formula & space group & system & method & remark & result & observed \\
\hline
ordered In$_{0.4}$Al$_{0.6}$P$_{0.2}$As$_{0.8}$ & No. 119 & at 4 GPa & PBEsol & doubtful & ε(0) 13 & - \\
KGaSnS4 & I-4 & +1.5% biaxial strain in the (001) plane, other dimensions held & PET-MAD-S 1.6 (machine-learned potential) & - & energy difference ΔE with respect to the unstrained lattice 2.302 meV atom⁻¹; average in-plane normal stress (+ tensile, − compressive) 0.844 GPa & - \\
Li$_{4}$CaBi$_{2}$ intermetallic & No. 166 & - & PBEsol & - & cell volume per atom 22 Å3/atom & - \\
Ca2AuCuP2 & P-6m2 & - & r2SCAN & - & lattice parameter along the a axis 4.150 angstrom; unit-cell edge length c 7.920 angstrom; density 5.659 g/cm^3; mean nearest-neighbour distance 2.626 angstrom & - \\
In$_{2}$B$_{3}$P$_{3}$As$_{2}$ & No. 160 & - & r2SCAN & - & density 4.789 g/cm^3; mean nearest-neighbour distance 2.117 angstrom; lattice parameter along the a axis 3.177 angstrom; unit-cell edge length c 60.08 angstrom; average B-site bond length (4 nearest neighbors) 1.969 angstrom & - \\
calcium zinc gallium nitride (CaZn$_{2}$Ga$_{2}$N$_{4}$) & No. 8 & - & r2SCAN & - & wavenumber of the lowest-lying optical phonon at the Brillouin zone centre (negative if imaginary) 96.94 cm^-1; one-third of the trace of the high-frequency dielectric tensor 6.233; long-wavelength refractive index n$_{∞}$ averaged over polarisation directions 2.497 & - \\
InHg$_{2}$AgTe$_{2}$Se$_{2}$ & No. 42 & - & PET-MAD-S 1.6 (machine-learned potential) & - & v$_{t}$ (polycrystal) 1.319 km s⁻¹; Debye temperature from elastic constants 139.9 K & - \\
vanadium platinum nitride (V$_{3}$PtN) & No. 221 & - & HSE06 & - & ΔH$_{f}$ -0.9 eV/atom & - \\
titanium aluminum carbide (Ti$_{3}$AlC) & No. 221 & - & r2SCAN & - & N(E) within ~0.4 eV of E$_{F}$ 0.642 states/eV per atom; Hill-averaged shear modulus G$_{H}$ 106.4 GPa; polycrystalline Young's modulus (Hill) 261.8 GPa; C$_{11}$ 333.6 GPa; C$_{12}$ 75.78 GPa; C$_{44}$ 93.55 GPa & shear modulus 83.4 GPa (powder), Young's modulus 208.9 GPa (powder) \\
LiZnNO4 & I-4 & - & MS-PBEl & - & ΔH$_{f}$ -0.8 eV/atom & - \\
cadmium tin oxide (Cd$_{2}$Sn$_{3}$O$_{8}$) & No. 12 & at 6 GPa & LDA & - & cell volume per atom 13 Å3/atom & - \\
sodium strontium lead chloride (Na$_{2}$SrPbCl$_{6}$) & No. 146 & +3.38% shear strain between [11-20] and [1-100] & DD-RSH-CAM+SOC & - & theoretical E$_{gap}$ 6.4 eV & - \\
BaPtSO6 & P312 & - & PET-OMat-S (machine-learned potential) & - & Hill-averaged shear modulus G$_{H}$ 43.16 GPa; polycrystalline Young's modulus (Hill) 114.2 GPa; C$_{11}$ 216.8 GPa; C$_{12}$ 109.8 GPa; C$_{13}$ 56.43 GPa; C$_{33}$ 135.8 GPa & - \\
NaLiSe & F-43m & - & r²SCAN+D3(BJ) & - & cell volume per atom 22 Å3/atom & - \\
ordered CsK$_{0.5}$Rb$_{0.5}$PtC$_{2}$ & No. 8 & -1% biaxial strain in the (010) plane & HSE06 & - & theoretical minimum vertical band gap 1.812 eV; energy difference ΔE with respect to the unstrained lattice 2.837 meV atom⁻¹; average in-plane normal stress (+ tensile, − compressive) -1.673 GPa & - \\
AsOBr & No. 129 & - & r²SCAN+D3(BJ) & - & directional harmonic mean hole mass ⟨1/m$_{h}$*⟩⁻¹ 0.664 mₑ & - \\